{"formula": "Ag2 Pb1 Te3", "sg": "Cmc21", "xc": "MVS", "electronic density of states near the Fermi level (within about 0.4 eV) [states/eV per atom]": 0.387}
{"formula": "Al3 Au2 Ga1 Mn2 Rh4 Ti4", "sg": "Fmm2", "case": "uniaxial strain ε = -3% along [010]", "xc": "HSE06 hybrid DFT", "electronic density of states near the Fermi level (within about 0.4 eV) [states/eV per atom]": 0.270}
{"formula": "Ag2 O7 Te2", "sg": "Imma", "case": "+0.75% biaxial strain parallel to (001)", "xc": "r2SCAN meta-GGA", "remark": "doubtful: the average over energy may be far from the value at the Fermi level itself, and can even change the other way", "electronic density of states near the Fermi level (within about 0.4 eV) [states/eV per atom]": 0.307}
{"formula": "LaYPt4Ni6", "sg": "Immm", "case": "spins ferromagnetic", "xc": "DFT (PBEsol)", "electronic density of states near the Fermi level (within about 0.4 eV) [states/eV per atom]": 1.040, "spin polarization near E_F [%]": -15.35, "largest local magnetic moment (spin contribution) [Bohr magnetons]": 0.280}
{"formula": "Hf2NiCu3AlGa", "sg": "P3m1", "case": "+1.5% biaxial strain in the (0001) plane", "xc": "OFR2", "electronic density of states near the Fermi level (within about 0.4 eV) [states/eV per atom]": 0.416}
{"formula": "LuVO3", "sg": "Pnma", "case": "at 15 GPa", "xc": "OFR2", "electronic density of states near the Fermi level (within about 0.4 eV) [states/eV per atom]": 0.399, "spin polarization near E_F [%]": 99.87, "largest local magnetic moment (spin contribution) [Bohr magnetons]": 1.786, "experimental value": "LuVO3 (Pnma) at ambient pressure: ordered moment = 1.2 μB (single crystal, for V, single-crystal neutron diffraction and spherical neutron polarimetry)"}
{"formula": "Co1 Ir1 O6 Pb1", "sg": "P-31c", "xc": "DFT (PBEsol)", "electronic density of states near the Fermi level (within about 0.4 eV) [states/eV per atom]": 0.675, "configurational energy (P312 ordering taken as zero) [meV atom⁻¹]": 0.318}
{"formula": "Ba3 Na1 O9 Ta2", "sg": "P-3m1", "case": "applied [1-100]–[11-20] shear of +5.4%", "xc": "r2SCAN meta-GGA", "electronic density of states near the Fermi level (within about 0.4 eV) [states/eV per atom]": 0.637, "energy relative to the unstrained structure [meV atom⁻¹]": 8.263, "σ_shear [GPa]": 3.366}
{"formula": "Mo3 Se7 Ta1 Te1", "sg": "P3m1", "xc": "DFT-LDA", "electronic density of states near the Fermi level (within about 0.4 eV) [states/eV per atom]": 0.256}
{"formula": "Al4 As3 Ga4 N5", "sg": "P3m1", "xc": "r2SCAN meta-GGA", "electronic density of states near the Fermi level (within about 0.4 eV) [states/eV per atom]": 0.162}
{"formula": "N5 Nb6 O1", "sg": "I4/mmm", "xc": "optB86b-vdW", "electronic density of states near the Fermi level (within about 0.4 eV) [states/eV per atom]": 0.578}
{"formula": "Cd2 Se3 Sn5 Te4", "sg": "Imm2", "xc": "vdW-DF2", "electronic density of states near the Fermi level (within about 0.4 eV) [states/eV per atom]": 0.179}
{"formula": "C8 Si4 Ta1 Ti3", "sg": "R3m", "xc": "r2SCAN meta-GGA", "electronic density of states near the Fermi level (within about 0.4 eV) [states/eV per atom]": 0.164}
{"formula": "Ca3NiVO6", "sg": "R-3c", "xc": "DFT (PBEsol)", "remark": "doubtful", "electronic density of states near the Fermi level (within about 0.4 eV) [states/eV per atom]": 0.312, "spin polarization near E_F [%]": -95.20, "largest local magnetic moment (spin contribution) [Bohr magnetons]": 1.221}
{"formula": "B2 Fe5 Si1", "sg": "I4/mcm", "case": "under 3 GPa", "xc": "DFT (PBEsol)", "electronic density of states near the Fermi level (within about 0.4 eV) [states/eV per atom]": 0.912, "spin polarization near E_F [%]": -40.05, "largest local magnetic moment (spin contribution) [Bohr magnetons]": 1.865}
{"formula": "Au8 Mg3", "sg": "C2/m", "xc": "AM05", "electronic density of states near the Fermi level (within about 0.4 eV) [states/eV per atom]": 0.263}
{"formula": "Co11 Ni1 Ru2 Zn2", "sg": "I4/mmm", "case": "+1% biaxial strain parallel to (001)", "xc": "SOGGA11", "electronic density of states near the Fermi level (within about 0.4 eV) [states/eV per atom]": 1.657, "spin polarization near E_F [%]": -22.66, "largest local magnetic moment (spin contribution) [Bohr magnetons]": 1.380}
{"formula": "Se3 Te1 V1 W1", "sg": "C2/m", "xc": "rev-vdW-DF2", "electronic density of states near the Fermi level (within about 0.4 eV) [states/eV per atom]": 0.506}
{"formula": "WTi2IrO8", "sg": "Cmm2", "case": "at 20 GPa", "xc": "DFT (PBEsol)", "electronic density of states near the Fermi level (within about 0.4 eV) [states/eV per atom]": 0.178}
{"formula": "Ge1 Si1 Ta4 V6", "sg": "P-3m1", "case": "+2% equibiaxial strain in (0001), other strain components zero", "xc": "DFT (PBEsol)", "electronic density of states near the Fermi level (within about 0.4 eV) [states/eV per atom]": 1.111, "energy relative to the unstrained structure [meV atom⁻¹]": 15.33, "mean in-plane stress σ_∥ (positive = tensile) [GPa]": 8.015}
{"formula": "Ti3NbAl8", "sg": "Cm", "case": "+1% uniaxial strain along [010]", "xc": "r2SCAN meta-GGA", "electronic density of states near the Fermi level (within about 0.4 eV) [states/eV per atom]": 0.405, "energy relative to the unstrained structure [meV atom⁻¹]": 0.761, "tension-positive uniaxial stress [GPa]": 1.727}
{"formula": "Zr2VCo2Cu", "sg": "P1", "xc": "HSE06 hybrid DFT", "electronic density of states near the Fermi level (within about 0.4 eV) [states/eV per atom]": 0.681}
{"formula": "Nb1 Ta1 Tl2 Zn4", "sg": "P4/mmm", "case": "+1% equibiaxial strain in (110), other strain components zero", "xc": "DFT (PBEsol)", "electronic density of states near the Fermi level (within about 0.4 eV) [states/eV per atom]": 0.321, "energy relative to the unstrained structure [meV atom⁻¹]": 2.615, "mean in-plane stress σ_∥ (positive = tensile) [GPa]": 2.797}
{"formula": "Cu3AsS3Se", "sg": "Aem2", "xc": "DFT (PBEsol)", "electronic density of states near the Fermi level (within about 0.4 eV) [states/eV per atom]": 0.325, "configurational energy (Cm ordering taken as zero) [meV atom⁻¹]": 0.724}
{"formula": "Ca4Cu2S5O", "sg": "C2/m", "xc": "r2SCAN meta-GGA", "electronic density of states near the Fermi level (within about 0.4 eV) [states/eV per atom]": 0.089}
{"formula": "Co1 Ni2 Rh1 Ru2", "sg": "Cm", "case": "under 16 GPa", "xc": "HSE06 hybrid DFT", "remark": "doubtful: the cell isn't fully relaxed", "electronic density of states near the Fermi level (within about 0.4 eV) [states/eV per atom]": 0.516, "spin polarization near E_F [%]": 5.60, "largest local magnetic moment (spin contribution) [Bohr magnetons]": 2.223}
{"formula": "Hf3 N6 Ru1 Ta2", "sg": "P3m1", "xc": "AM05", "electronic density of states near the Fermi level (within about 0.4 eV) [states/eV per atom]": 0.326}
{"formula": "Cr1 Fe2 S4", "sg": "P-1", "xc": "r2SCAN meta-GGA", "electronic density of states near the Fermi level (within about 0.4 eV) [states/eV per atom]": 0.498, "spin polarization near E_F [%]": -6.38, "largest local magnetic moment (spin contribution) [Bohr magnetons]": 2.314}
{"formula": "Cu2 Gd1 O4", "sg": "I41/a", "xc": "HISS", "electronic density of states near the Fermi level (within about 0.4 eV) [states/eV per atom]": 0.117, "spin polarization near E_F [%]": 100, "largest local magnetic moment (spin contribution) [Bohr magnetons]": 6.965}
{"formula": "Mg6Co4ZnCdSi4", "sg": "Cm", "case": "on the lattice of Mg6Ir4ZnCdSi4", "xc": "DFT-LDA", "electronic density of states near the Fermi level (within about 0.4 eV) [states/eV per atom]": 0.499}
{"formula": "Mg2Ta3O8", "sg": "C2/m", "case": "on the lattice of Mg2V3O8", "xc": "r2SCAN meta-GGA", "remark": "doubtful: a missing or small moment may come from starting with too little spin, or none", "electronic density of states near the Fermi level (within about 0.4 eV) [states/eV per atom]": 0.214}
{"formula": "Cr1 Ir9 V2", "sg": "P4/mmm", "xc": "HSEsol", "electronic density of states near the Fermi level (within about 0.4 eV) [states/eV per atom]": 0.469, "spin polarization near E_F [%]": 37.14, "largest local magnetic moment (spin contribution) [Bohr magnetons]": 2.878}